Computed values

compound, space group, system, functional, remark, result, measured
Ba2AlTaO6, Fm-3m, -, DFT-PBE, -, mean atomic volume 13.1 A^3/atom, -
WMoSe3Te, P3m1, "-2.25% uniaxial strain along [1-100], other dimensions held", DFT (LDA), -, theoretical VBM–CBM gap 0.63 eV, -
Pr6Ni6P17, I-43m, -, DFT-PBE, -, unit-cell parameter a 10.13 Å, -
B1 MgO, -, biaxially strained by +1.2% in the (001) plane, SCAN, -, mean atomic volume 9.4 A^3/atom, "unstrained MgO (Fm-3m): volume 9.28 Å³/atom (77 K, diffraction)"
rhombohedral AlGaO3, "R32, rhombohedral", -, DFT-PBEsol, -, unit-cell parameter a 4.888 Å; lattice constant c 26.53 Å; ρ 5.253 g/cm3; mean distance to the closest neighbouring atom 1.887 Å; minimum first-shell coordination distance d_min of Ga 1.901 Å; maximum first-shell Ga–neighbour separation r_max 2.080 Å, -
trigonal O2SSr3, "P-3m1, trigonal", -, WC, -, mean atomic volume 19.8 A^3/atom, -
orthorhombic BaO6SrZr2, "Pmm2, orthorhombic", -, WC, doubtful: it includes the strain energy of another functional's geometry, enthalpy of formation -3.36 eV atom⁻¹, -
Co5Ag2Cu, P3m1, -, PET-OMat-S (machine-learned potential), -, mean atomic volume 12.8 A^3/atom, -
rhombohedral Fe2HfO6Zn, "R3, rhombohedral", +2.25% shear deformation between [0001] and [11-20], DFT-PBE, -, ΔE vs. the undeformed cell 0.715 meV per atom; tangential stress 0.917 GPa, -
trigonal Ge9Si3Sn4, "P3m1, trigonal", -, PET-OMAD-S (machine-learned potential), -, enthalpy of formation 0.07 eV atom⁻¹, -
zinc-blende FeN, "F-43m, cubic", +1.6% [110] uniaxial strain, optB88-vdW, -, lowest ω_opt(Γ) (< 0 if imaginary) 628.2 cm-1, -
monoclinic AlBN2, "Pm, monoclinic", "+2.4% (001) biaxial strain, out-of-plane dimension fixed", DFT (LDA), -, half-trace of the in-plane stress tensor (compression negative) 9.067 GPa, -
tetragonal AlLa3O9Ti2, "P4/mmm, tetragonal", -, DFT (r2SCAN), -, density of states within about 0.4 eV of the Fermi energy 0.307 states/eV per atom, -
rock-salt HfN, -, -, DFT-PBE, -, mean atomic volume 11.8 A^3/atom, volume 11.53 Å³/atom (diffraction)
Hg3Pb2SiCl18, -, sheet, PET-MAD-S 1.6+D3(BJ) (machine-learned potential), -, enthalpy of formation -0.87 eV atom⁻¹, -
cubic HfNiSi, "F-43m, cubic", +2.25% [001] uniaxial strain, PET-OMat-S (machine-learned potential), without LO-TO splitting, highest Γ-point phonon frequency 310 cm-1, -
rhombohedral CdO6Rb2SSe, "R-3m, rhombohedral", -, DFT-PBEsol, -, theoretical VBM–CBM gap 3.39 eV, -
GeSnO4, Pmn21, -, DFT-PBEsol, -, mean atomic volume 10.8 A^3/atom, -
InAl3P4, Pm, -, DFT-PBEsol, -, mean atomic volume 21.6 A^3/atom, -
trigonal NbP2Ta, "P3m1, trigonal", -, DFT-PBE, -, mean atomic volume 16.3 A^3/atom, -
monoclinic AlGa3P4, "Cm, monoclinic", biaxially strained by +1% in the (010) plane, SevenNet-0 (machine-learned potential), -, ΔE vs. the undeformed cell 1.572 meV per atom; half-trace of the in-plane stress tensor (compression negative) 1.217 GPa, -
tetragonal Mo2Ni, "I4/mmm, tetragonal", -, DFT (r2SCAN), -, density of states within about 0.2 eV of the Fermi energy 1.382 states/eV per atom; average band velocity magnitude at EF 2.025 10⁵ m/s, -
orthorhombic Co3Ni2Si10, "Immm, orthorhombic", biaxially strained by +1.5% in the (001) plane, SevenNet-l3i5 (machine-learned potential), -, mean atomic volume 13.1 A^3/atom, -
orthorhombic CaO6SrTi2, "Amm2, orthorhombic", -, DFT-PBEsol, -, mean atomic volume 11.7 A^3/atom, -